compound & symmetry & theory & remark & computed band gap [eV] & experiment \\
\hline
SnGePb10 & No. 156 & LDA & - & 0.00 & - \\
gallium aluminum oxide GaAlO3 & No. 36 & HSE06+D3(BJ) & - & 4.96 & GaAlO3 (alloy, R-3c): band gap 6.45 eV (film, XPS energy-loss onset) \\
Sr2GaTaO6 & I4/m & PBEsol & - & 4.09 & - \\
tantalum niobium molybdenum sulfide TaNb2MoS8 & No. 187 & GFN1-xTB (tight binding) & doubtful: it relaxed to a cell whose proportions differ from the given one's by over 8% & 0.00 & - \\